Simulation summary

r2SCAN meta-GGA run on InGaZnO4 in R3m, -2% axial strain in the [0001] direction finished: average volume per atom = 11.6 Å^3/atom
r2SCAN meta-GGA run on TiVMo2O6 in R3, +1.2% equibiaxial strain in (0001) (remark: doubtful) finished: average volume per atom = 10.8 Å^3/atom
MS2 run on RhSn2 in Fm-3m finished: average volume per atom = 20.9 Å^3/atom; vs experiment: RhSn2 (I4/mcm): volume 19.37 Å³/atom (diffraction)
PET-OMAD-S (machine-learned potential) run on Ta2Rh2In in I4/mmm finished: average volume per atom = 16.6 Å^3/atom
r²SCAN+D4 run on B4Se4ClF3 in Amm2 finished: average volume per atom = 22.1 Å^3/atom
rev-vdW-DF2 run on CdCl2-type MgCl2 finished: average volume per atom = 22.2 Å^3/atom; vs experiment: volume 21.88 Å³/atom (diffraction)
r2SCAN meta-GGA run on Hg3PbS4 in P-43m finished: average volume per atom = 28.2 Å^3/atom
DFT (PBEsol) run on beta-NaS in P63/mmc finished: average volume per atom = 21.7 Å^3/atom; vs experiment: NaS (R-3m): volume 26.23 Å³/atom (diffraction)
PET-OMAD-S (machine-learned potential) run on ordered Cd0.75Hg0.25Pt in I4/mmm finished: average volume per atom = 16.8 Å^3/atom
WC run on K2HgSnSe4 in I-42m finished: average volume per atom = 27.9 Å^3/atom; vs experiment: volume 28.27 Å³/atom (diffraction)
HSE06 hybrid DFT run on Tl3H2F in Immm, at 1.5 gigapascals finished: average volume per atom = 18.4 Å^3/atom
r²SCAN+D4 run on Mg2Zn3S3Se2 in Cm finished: average volume per atom = 21.8 Å^3/atom
PET-OMat-S (machine-learned potential) run on ordered Hg0.25Cd0.75O in Pmmm finished: average volume per atom = 14.0 Å^3/atom
rigid-ion Morse (force field) run on MgZnO2 in Pmmn, -1.5% biaxial strain in the (100) plane finished: average volume per atom = 9.1 Å^3/atom
BEEF-vdW run on TiFe2Pb in Fm-3m finished: average volume per atom = 14.6 Å^3/atom
HSE06 hybrid DFT run on stannite Cu2CdGeSe4 in I-42m finished: average volume per atom = 23.4 Å^3/atom
HSE06 hybrid DFT run on BaSnF6 in R-3m, -2% axial strain in the [11-20] direction finished: average volume per atom = 15.4 Å^3/atom
PET-OMat-S (machine-learned potential) run on PtPdAgGa in P4mm finished: average volume per atom = 15.7 Å^3/atom
HSE06 hybrid DFT run on Pb2Zn3S3Te2 in R3m finished: average volume per atom = 28.8 Å^3/atom
DFT (PBEsol) run on HfRuIrAl in F-43m finished: average volume per atom = 15.1 Å^3/atom
optPBE-vdW run on Fr2K2OCl2 in I4/mmm finished: average volume per atom = 34.7 Å^3/atom
DFT (PBEsol) run on ZnPbF6 in R-3, +1% axial strain in the [1-100] direction finished: average volume per atom = 14.4 Å^3/atom; vs experiment: unstrained ZnPbF6 (R-3): volume 13.86 Å³/atom (diffraction)
revTPSS run on B3P2Sb in P3m1 finished: average volume per atom = 13.7 Å^3/atom
r²SCAN+D3(BJ) run on Cs2La2SSe3 in P3m1, +1.5% equibiaxial strain in (0001) finished: average volume per atom = 35.5 Å^3/atom